monoclinic BiBr3Sc2Se3 in P2_1/m by r²SCAN+D4 => V/N 29.1 Å³ per atom
AlC3Ta4 MAX phase by DFT (r2SCAN) => V/N 12.8 Å³ per atom [lab value: volume 12.64 Å³/atom (293 K, diffraction)]
Zn2GeSe4 in I-42m by r²SCAN+rVV10 => V/N 24.0 Å³ per atom
tetragonal BaSrTc2O6 (barium strontium technetium oxide) in P4/mmm by hybrid DFT (HSE06) => V/N 12.6 Å³ per atom
tetragonal V2Sb (vanadium antimonide) in I4/mmm by DFT (r2SCAN) => V/N 18.2 Å³ per atom
rhombohedral Be5AlC3 (beryllium aluminum carbide) in R-3m by DFT (r2SCAN) => V/N 7.8 Å³ per atom
hexagonal copper manganese arsenide (MnCuAs) in P-62m by DFT (r2SCAN) => V/N 15.2 Å³ per atom
rhombohedral I12SiZr6 in R-3 by r²SCAN+rVV10 => V/N 33.2 Å³ per atom
tetragonal Np3Ru2Hg intermetallic in P4/mmm by DFT-PBE => V/N 21.1 Å³ per atom
monoclinic BaO8P2Si in C2/m by hybrid DFT (HSE06) => V/N 12.6 Å³ per atom
hexagonal Cs2N2SZn3 in P-62m by DFT (r2SCAN) => V/N 25.7 Å³ per atom
cubic NaCu3HfS4 (sodium copper hafnium sulfide) in P-43m by DFT-PBE => V/N 21.4 Å³ per atom
monoclinic Tl2CoVCl6 (thallium cobalt vanadium chloride) in Pc by r²SCAN+U+rVV10 => V/N 24.2 Å³ per atom
rhombohedral CsIrTe2 (cesium iridium telluride) in R-3m by DFT-PBE => V/N 31.5 Å³ per atom
tetragonal Hf2RuAu2 intermetallic in I4/mmm by DFT (r2SCAN) => V/N 17.9 Å³ per atom
monoclinic Br3NbSe in P2/c by r²SCAN+rVV10 => V/N 28.3 Å³ per atom [lab value: volume 28.31 Å³/atom (293 K, diffraction)]